First-principles data

Calculations on In4P2AsSb (Pm) with PBE+D3(BJ) yield a calculated energy gap of 0.0 eV.
Calculations on orthorhombic Ge4Si3Ta (Amm2, No. 38) with LAK (remark: doubtful: it includes the strain energy of another functional's geometry) yield a formation enthalpy of 0.4 eV/atom.
With DFT (PBE), we obtain for trigonal cesium scandium molybdate (P-3m1, No. 164) (+1% uniaxial strain parallel to [1-100]) an electron effective mass of 1.18 m₀.
Calculations on Ruddlesden-Popper strontium orthotitanate (I4/mmm, No. 139) (-1% uniaxial strain parallel to [100]) with DFT (LDA) yield a total energy per atom referenced to zero strain of 1.143 meV per atom and a σ (uniaxial, tension positive) of -2.706 GPa.
With DFT (r2SCAN), we obtain for tetragonal LaMn2Si2 (I4/mmm, No. 139) a net magnetic moment μ of 0.9 Bohr magnetons per atom. In experiments on LaMn2Si2 (I4/mmm), the net moment is 0.688 μB/atom (give or take 0.08, the ferromagnetic component of a canted order, at 3 K, by neutron diffraction, on a powder).
Calculations on orthorhombic ordered Ga0.5Al0.25In0.25As0.75Sb0.25 (Pmm2, No. 25) ((010) in-plane biaxial strain of -1.5%) with GFN1-xTB (tight binding) yield a total energy per atom referenced to zero strain of 3.776 meV per atom and an average in-plane normal stress (+ tensile, − compressive) of -1.640 GPa.
Calculations on orthorhombic GeO6Pb2Zr (Amm2, No. 38) (50% unlike-species pairs, Amm2 ordering) with PBE+D3(BJ) yield a volume of 14 A^3/atom.
With DFT (PBEsol), we obtain for cubic H3Mg3P (Pm-3m, No. 221) a hole conductivity effective mass (directional harmonic mean) of 0.701 m₀, a G_H of 39.32 GPa, a Hill-averaged Young's modulus of 95.04 GPa, an elastic modulus C11 of 120.6 GPa and an elastic modulus C12 of 21.24 GPa.